First-principles data

Mo3Pd2N (P4_132, no. 213), (001) facet, 8.5 Å thin film; HSE03; theoretical bandgap energy: 0.00 eV
ZrVTe4 (P2/m, no. 10), isolated sheet, 1 monolayer; DFT (LDA); magnetic moment per atom: 0.22 μ_B/atom
Ag4CuZn5 (P4/mmm, no. 123), (110) facet, 6.3 Å thin film; r2SCAN+SOC; electron work function: 4.52 eV
BaNbNiAs2 (I-4m2), P substituting for As, 1 in 10; optPBE-vdW; electronic density of states near the Fermi level (within about 0.4 eV): 0.705 states/eV per atom
CaAl2O4 (P21/m); hybrid DFT (HSE06); lattice constant a: 5.548 Å; lattice parameter b: 3.767 Å; c-axis lattice parameter: 7.044 Å [experiment: a = 5.556, b = 3.763, c = 7.056 Å (on the paper's own axes)]
La5Pb3S (P6_3/mcm, no. 193), neutral H_i, 36-atom host supercell; r2SCAN+rVV10+SOC; electronic density of states near the Fermi level (within about 0.4 eV): 0.626 states/eV per atom
Nb2TiMoC4 (I-4m2), neutral Nb-on-Ti antisite, 32-atom cell; hybrid DFT (HSE06); electronic density of states near the Fermi level (within about 0.4 eV): 0.320 states/eV per atom
TiAu2Zn2 (Cmcm, no. 63), (001) facet, 6.5 Å thin film; DFT (PBEsol); electron work function: 4.49 eV
Sr2ZrAlO6 (Fm-3m, no. 225), neutral Sr_Zr, 40-atom cell, chemical potentials of the pure elements; PET-OMat-S (machine-learned potential); defect formation enthalpy ΔHf: 8.29 eV
K2PdNiH6 (P-3m1), (11-20) surface, 5.6 Å film; hybrid DFT (HSE06); theoretical minimum direct energy gap: 0.830 eV
Au3Cu2 (I4/mmm, no. 139), (110) facet, 8.0 Å thin film; BEEF-vdW; electron work function: 5.13 eV
RhCu2Al3 (P-3m1, no. 164), neutral N_i, 36-atom cell, chemical potentials of the pure elements; hybrid DFT (HSE06) (remark: doubtful: it includes the strain energy of another functional's geometry); defect formation enthalpy ΔHf: 1.28 eV
Y3CuAl3 (P-1, no. 2), Si_Al (next to 2 Al), 1 out of 12; DFT (r2SCAN); electronic density of states near the Fermi level (within about 0.4 eV): 0.705 states/eV per atom
Bi4Ta2O11 (P-1, no. 2), Si_Bi (site 3 of 4), 1 out of 8; DFT (PBEsol); lattice constant a: 6.574 Å; lattice parameter b: 7.590 Å; c-axis lattice parameter: 10.04 Å; ΔV_atom/V_atom: -0.207 %
TaMoN2 (P-6m2, no. 187), (11-20) facet, 7.2 Å thin film; hybrid DFT (HSE06) (remark: doubtful: it includes the strain energy of another functional's geometry); γ_surf: 2.81 J/m2
K2Sr2STe2 (Immm, no. 71); DFT (r2SCAN); bulk modulus B0: 23 GPa
Tl2PbHfSe4 (C2/c, no. 15), neutral Pb_Tl, 32-atom cell, chemical potentials of the pure elements; DFT (r2SCAN); defect formation enthalpy ΔHf: 1.11 eV
Eu2CN2Cl2 (C2/m, no. 12), (010) facet, 10.3 Å thin film; DFT (PBEsol); ⟨dNN⟩: 2.053 Å; geometric slab thickness excluding atomic radii: 8.514 Å; shortest nearest-neighbor distance: 1.235 Å
AgCrTe2 (R-3m), (10-10) surface, 5.7 Å film; DFT (PBEsol); electron work function: 4.86 eV
ScAgCuAl (F-43m, no. 216), neutral Ag_Al, 32-atom host supercell; DFT (r2SCAN); electronic density of states near the Fermi level (within about 0.4 eV): 0.414 states/eV per atom
La3Ga3Al (P-1, no. 2); DFT (PBEsol); lattice constant a: 4.604 Å; lattice parameter b: 5.956 Å; c-axis lattice parameter: 13.75 Å
Nb5Al (Cmmm, no. 65), (010) facet, 20.4 Å thin film; DFT (r2SCAN); theoretical bandgap energy: 0.00 eV
Au2In3 (P-3m1, no. 164), Ag_Au, dopant: Ag, 8.33%; DFT (r2SCAN) (remark: doubtful); electronic density of states near the Fermi level (within about 0.4 eV): 0.371 states/eV per atom
Mg2YCu2Ge2 (R-3m, no. 166), (11-20) facet, 4.2 Å thin film; hybrid DFT (HSE06) (remark: doubtful: it includes the strain energy of another functional's geometry); γ_surf: 0.95 J/m2
Fe2Co2Pd4AsP3 (Fmm2, no. 42); hybrid DFT (HSE06); E_f: -0.29 eV/atom
CaSc2Pt3 (P4/mmm, no. 123), (110) facet, 9.2 Å thin film; DFT (LDA); electron work function: 3.21 eV
SrPtCuAl5 (Imm2, no. 44), neutral Al_Pt, 32-atom host supercell; optB88-vdW; electronic density of states near the Fermi level (within about 0.4 eV): 0.274 states/eV per atom
BaCd, (110) film, about 9 Å thick, with Ca for the outermost Ba; DFT (PBEsol); ⟨dNN⟩: 3.377 Å; separation of the outermost nuclei along the surface normal: 5.486 Å; minimum distance d_min from a substitution site to any atom in the rest of the slab: 3.315 Å
Sc3In3Ga2N8 (Cm, no. 8), neutral Ga_In (site 3 of 3), 48-atom cell, chemical potentials of the pure elements; hybrid DFT (HSE06) (remark: doubtful: it includes the strain energy of another functional's geometry); defect formation enthalpy ΔHf: -0.67 eV
YIrZn (Cmcm, no. 63), neutral Zn_Ir, 36-atom host supercell; DFT (r2SCAN); avg. 1NN radial relaxation around the defect (+ outward, − inward): 0.030 Å; greatest distance moved by any host atom: 0.149 Å
Ag2CuSnSe4 (I-4, no. 82), (100) facet, 11.7 Å thin film; DFT (r2SCAN); ⟨dNN⟩: 2.462 Å; geometric slab thickness excluding atomic radii: 12.28 Å; shortest nearest-neighbor distance: 2.381 Å
AuAsTe (P-1, no. 2), neutral Ar_i, 30-atom host supercell; DFT (PBEsol); greatest distance moved by any host atom: 1.636 Å